cubic CsGeBr₃ in Pm-3m by HSE -> calculated bandgap 1.33 eV
alpha-GaAsO₄ in P3₁21, under biaxial strain of -1% in the (0001) plane by GGA-PBE -> strain energy 0.745 meV per atom, mean in-plane stress σ_∥ (positive = tensile) -0.616 GPa
wurtzite ZnSe in P6₃mc by PET-OMAD-S (machine-learned potential) -> C44 24.68 GPa
CrN in I4/mmm, under biaxial strain of -1.5% in the (001) plane by LDA -> magnetic moment per atom 0.00 Bohr magnetons per atom
W₂MoS₉ in Cmmm by LDA -> D(E) averaged from about 0.4 eV below to about 0.4 eV above E_F 0.627 states/eV per atom
Cd₃HgS₂Se₂ in Pm by PET-OMat-S (machine-learned potential) -> bulk modulus B 48 GPa
Mg₂Zn₃O₅ in Cm, under biaxial strain of -1.5% in the (001) plane, other dimensions fixed by r²SCAN (remark: doubtful) -> hole effective mass (harmonic mean over directions) 0.860 m0
Ba2ZrHfO6 in P4/mmm, started as Pmmm by GGA-PBE -> relative energy E_rel (reference: P4/mmm structure) 0.00 meV per atom
Sc3AlN4 in C2/m, -1.6% biaxial strain in the (001) plane by r²SCAN (remark: without LO-TO splitting) -> highest Γ-point phonon frequency 702 1/cm
Al₄PAs₂Sb in Pm by GFN1-xTB (tight binding) (remark: without LO-TO splitting) -> highest Γ-point phonon frequency 422 1/cm
LuSc₄N₅ in I4/m by PET-OMat-S (machine-learned potential) -> bulk modulus B 188 GPa
CdZnS2 in P3m1, +4.5% biaxial strain in the (11-20) plane, other dimensions held by GGA-PBEsol -> effective mass of electrons 0.12 m0
BaCo₃Pb₆ in Cmcm by GGA-PBE -> cell volume per atom 24.7 Å^3/atom
WMoS4 in P-6m2, at 0.5 GPa by PBE+D3(BJ) -> calculated direct gap E_g,dir 1.558 eV; vs lab value: Mo0.5W0.5S2 (alloy, 2H, P63/mmc) at ambient pressure: smallest direct gap 1.94 eV (80 K, reflectance spectroscopy)
ZrMoN₂ in R-3m by GGA-PBE -> unit-cell parameter a 3.197 Å, c-axis lattice parameter 15.03 Å, volumetric mass density 8.059 g cm⁻³, mean nearest-neighbor separation 2.227 Å
Ba3Gd2WO9 in Immm by PBE+U -> magnetic moment per atom 0.93 Bohr magnetons per atom